Crystal	Symmetry	System	Theory	Remark	Result	measured
Sn3ZnS4	R-3m, rhombohedral	-	hybrid DFT (HSE06)	-	volume per atom 22.4 A^3/atom	-
Ni7Si	P-6m2	-	DFT-PBEsol	-	density 8.777 g/cc; mean nearest-neighbour distance 2.440 angstrom; lattice parameter a 4.895 angstrom; lattice parameter c 4.002 angstrom; average nearest-neighbor distance at the 12-coordinate Si site 2.449 angstrom	-
Fe3AlInSi3	P-1	+1% biaxial strain in the (001) plane	DFT-PBEsol	-	volume per atom 12.9 A^3/atom	-
Cu2TeSe6	P-31m	-	DFT-PBEsol	-	elastic tensor component C44 28.54 GPa; Poisson's ratio (Hill) 0.351; polycrystalline longitudinal sound velocity 4.135 km s⁻¹; transverse acoustic velocity v_T in polycrystalline form 1.980 km s⁻¹; Debye temperature from elastic wave velocities 243.9 K	-
C14H24Si2	C2/m, monoclinic	-	HSE06+D3	-	calculated direct gap E_g,dir 5.778 eV; reciprocal of the direction-averaged inverse hole effective mass 2.959 m_e	-
36H-silicon carbide	-	-1.5% biaxial strain in the (0001) plane	hybrid DFT (HSE06)	-	volume per atom 10.0 A^3/atom	unstrained SiC (P3m1): volume 10.33 Å³/atom (diffraction)
La3Ni2N3P2	I4/mmm	-	DFT (r2SCAN)	-	N(E) within ~0.2 eV of E_F 0.303 states/eV per atom	-
gallium vanadate (GaVO4)	Cmmm, orthorhombic	-	hybrid DFT (HSE06)	-	calculated band-gap energy 1.85 eV	-
ScTi4Tl5	P4/mmm, tetragonal	-	TM	doubtful: the cells may be in different spin or electronic states, so their differences needn't come from the stated change	total magnetic moment per atom 0.05 μ_B/atom	-
CoPdAs	P4/nmm, tetragonal	-	WC	-	spectral reflectance at 589 nm 50.46 %; n(589 nm) 3.158; optical extinction coefficient at a wavelength of 589 nm 2.865; n(193 nm) 1.951; optical extinction coefficient at a wavelength of 193 nm 1.981	-
SrSnP2O8	C2/m, monoclinic	-	HSE06+BSE	-	ground-state direct-exciton binding energy 1.273 eV; refractive index at 589 nm including excitonic effects 1.715	-
CGe13Si2	P3m1, trigonal	-1% biaxial strain in the (0001) plane	DFT-PBEsol	-	volume per atom 20.8 A^3/atom	-
Cs2RhCl5	P4/mmm, tetragonal	-	WC	doubtful: it includes the strain energy of another functional's geometry	formation energy from the elements -1.56 eV per atom	-
Ba2Zn2Sn	C2/c, monoclinic	-	DFT-PBEsol	-	volume per atom 29.1 A^3/atom	-
LaSiBi2	P4/mmm	on the lattice of LaGeBi2	PET-OMat-S (machine-learned potential)	-	modulus of rigidity (Hill average) 14.28 GPa; Young's modulus (Voigt–Reuss–Hill average) 39.09 GPa; elastic tensor component C11 67.36 GPa; elastic tensor component C12 57.51 GPa; elastic tensor component C13 37.47 GPa; elastic tensor component C33 57.25 GPa	-
Au2In2SnSb	R3m	-	DFT (LDA)	-	formation energy from the elements -0.10 eV per atom	-